DFT results

CuCoSi₄ [R-3m, no. 166] | PBE | lattice parameter a: 3.884 angstrom | cell length c: 18.99 angstrom | mass per unit volume: 4.716 g/cm3 | average nearest-neighbor distance: 2.329 angstrom | minimum distance between any two atoms: 2.290 angstrom
WZ AlAs, Si_Al, 12.5% Si doping | PBE | lattice parameter a: 4.062 angstrom | cell length c: 6.590 angstrom | average distance from the dopant site to its 4 nearest neighbors: 2.475 angstrom | relative variation of the volume per atom: -0.229 %
pyrite-type PtAs₂, Co_Pt, 1 out of 8 | PBE | lattice parameter a: 6.022 angstrom | average distance from the dopant site to its 6 nearest neighbors: 2.402 angstrom | relative variation of the volume per atom: -1.774 %
AlInPSb [R3m, no. 160], Sn_P, 1 out of 7 | PBEsol | lattice parameter a: 4.213 angstrom | cell length c: 21.41 angstrom | average distance from the dopant site to its 4 nearest neighbors: 2.691 angstrom | relative variation of the volume per atom: 1.572 %
CdSnPSb [R3m], Si substituting for P, 1 in 7 | PBEsol | lattice parameter a: 4.341 angstrom | cell length c: 21.52 angstrom | average distance from the dopant site to its 4 nearest neighbors: 2.541 angstrom | relative variation of the volume per atom: -0.103 %
PbCdCa [P-62m, no. 189] | PBEsol | lattice parameter a: 7.688 angstrom | cell length c: 4.741 angstrom
Zr₂CS MAX phase, N_S, 1 out of 8 | r2SCAN | lattice parameter a: 3.413 angstrom | cell length c: 12.04 angstrom | average distance from the dopant site to its 6 nearest neighbors: 2.528 angstrom | relative variation of the volume per atom: -2.153 %
MgZnSnO4 [Imma] | PBEsol | lattice parameter a: 6.082 angstrom | b-axis lattice constant: 6.109 angstrom | cell length c: 8.611 angstrom
4H-Ag | PBE | lattice parameter a: 2.922 angstrom | cell length c: 9.675 angstrom | mass per unit volume: 10.02 g/cm3 | average nearest-neighbor distance: 2.922 angstrom | minimum distance between any two atoms: 2.922 angstrom [observed: a = 2.886, c = 10 Å (diffraction); Ag (Fm-3m): density = 10.5 g/cm³ (pure)]
HfTe₅, two-dimensional crystal | PBE | lattice parameter a: 4.036 angstrom | b-axis lattice constant: 13.74 angstrom | thickness between the outermost atoms: 5.340 angstrom
AlGa₅N₆ [Cm, no. 8] | PBEsol | lattice parameter a: 16.46 angstrom | b-axis lattice constant: 3.170 angstrom | cell length c: 5.155 angstrom
GeBi2Sb2Se7 [P3m1], Ti substituting for Sb (site 2 of 2), 1 in 6 | rVV10 | lattice parameter a: 4.143 angstrom | cell length c: 22.47 angstrom | average distance from the dopant site to its 6 nearest neighbors: 2.691 angstrom | relative variation of the volume per atom: -1.320 %
ZnMg₂O₃ [P-3m1, no. 164] | PBEsol | lattice parameter a: 2.997 angstrom | cell length c: 7.308 angstrom
Ti₃Zr₂N₅ [R-3m, no. 166] | PBEsol | lattice parameter a: 3.077 angstrom | cell length c: 37.67 angstrom
Mo₄S₇Se [P3m1, no. 156], Br_S (site 5 of 7), 3.57% Br doping | PBE+D3(BJ) | lattice parameter a: 3.168 angstrom | cell length c: 24.41 angstrom | average distance from the dopant site to its 3 nearest neighbors: 2.637 angstrom | relative variation of the volume per atom: 0.712 %
IrCaBa₂O₆ [Fm-3m, no. 225], Sb_Ir, 1 out of 4 | PBE (remark: not the ground state) | lattice parameter a: 8.492 angstrom | average distance from the dopant site to its 6 nearest neighbors: 2.010 angstrom | relative variation of the volume per atom: 0.903 %
Ge₇C [P-43m, no. 215], O_C, 1 out of 4 | PBE | lattice parameter a: 5.517 angstrom | average distance from the dopant site to its 4 nearest neighbors: 2.341 angstrom | relative variation of the volume per atom: 1.656 %
VNb2TaO8 [Cmm2] | r2SCAN | lattice parameter a: 6.700 angstrom | b-axis lattice constant: 6.763 angstrom | cell length c: 6.127 angstrom
Ni₃PdFe₂Ru₂ [P4mm, no. 99], Ag_Ni (site 2 of 3), 8.33% Ag doping | PBE | lattice parameter a: 2.607 angstrom | cell length c: 15.02 angstrom | average distance from the dopant site to its 12 nearest neighbors: 2.659 angstrom | relative variation of the volume per atom: 1.875 %
Mo₂Se₃Te [P3m1, no. 156], Al_Mo (next to 6 Se), 1 out of 8 | PBE+D3(BJ) | lattice parameter a: 3.374 angstrom | cell length c: 12.78 angstrom | average distance from the dopant site to its 6 nearest neighbors: 2.550 angstrom | relative variation of the volume per atom: 1.176 %
NiAs₂, film, in (001) orientation,, thickness: approx. 9 Å | PBEsol | lattice parameter a: 4.734 angstrom | b-axis lattice constant: 5.760 angstrom | average nearest-neighbor distance: 2.274 angstrom | thickness between the outermost atoms: 6.896 angstrom
ZnHgCdTe₃ [P3m1, no. 156], Ga_Hg, ε_biaxial = -2.4%, strain plane (0001) in the ordered-cell basis, doping level 1/4 | PBEsol | lattice parameter a: 4.386 angstrom | cell length c: 11.24 angstrom | average distance from the dopant site to its 4 nearest neighbors: 2.678 angstrom | relative variation of the volume per atom: 0.125 %
AlIr₂Si₂ [P-3m1, no. 164] | PBEsol | lattice parameter a: 4.127 angstrom | cell length c: 4.965 angstrom
TiTaO4 [I-4m2] | PBE | lattice parameter a: 3.929 angstrom | cell length c: 9.887 angstrom | mass per unit volume: 6.373 g/cm3 | average nearest-neighbor distance: 2.007 angstrom | Ta–neighbour distance averaged over the 6 closest atoms: 2.004 angstrom
Ti₂CN [R-3m, no. 166] | LDA | lattice parameter a: 2.980 angstrom | cell length c: 14.63 angstrom | mass per unit volume: 5.388 g/cm3 | average nearest-neighbor distance: 2.108 angstrom | minimum distance between any two atoms: 2.106 angstrom
monoclinic ZrO₂, F_O (3-fold site), 1 out of 16 | PBEsol | lattice parameter a: 5.158 angstrom | b-axis lattice constant: 5.207 angstrom | cell length c: 5.330 angstrom | average distance from the dopant site to its 3 nearest neighbors: 2.200 angstrom | relative variation of the volume per atom: 0.701 %
hcp Co, Ni_Co, 1 out of 36 | PBEsol | lattice parameter a: 2.456 angstrom | cell length c: 3.961 angstrom | average distance from the dopant site to its 12 nearest neighbors: 2.447 angstrom | relative variation of the volume per atom: 0.059 %
Ba₃BiN [P6₃/mmc, no. 194] | PBEsol | lattice parameter a: 7.584 angstrom | cell length c: 6.660 angstrom [observed: a = 7.611, c = 6.679 Å (2H, BaNiO3 type)]
Ruddlesden–Popper Ti₂Sr₃O₇ [I4/mmm, no. 139], Hf_Ti, 1 out of 4 | PBEsol | lattice parameter a: 3.920 angstrom | cell length c: 20.55 angstrom | average distance from the dopant site to its 6 nearest neighbors: 2.047 angstrom | relative variation of the volume per atom: 3.008 %
SnPb₄Se₄Te [Cm, no. 8] | PBEsol | lattice parameter a: 7.520 angstrom | b-axis lattice constant: 4.341 angstrom | cell length c: 17.90 angstrom
ScGe₂SbTe₅ [P3m1, no. 156] | rev-vdW-DF2 | lattice parameter a: 4.215 angstrom | cell length c: 17.06 angstrom
SiMoN₂ [P3m1, no. 156], Sn_Si, 25% Sn doping | PBE | lattice parameter a: 2.989 angstrom | cell length c: 5.844 angstrom | average distance from the dopant site to its 4 nearest neighbors: 2.027 angstrom | relative variation of the volume per atom: 6.944 %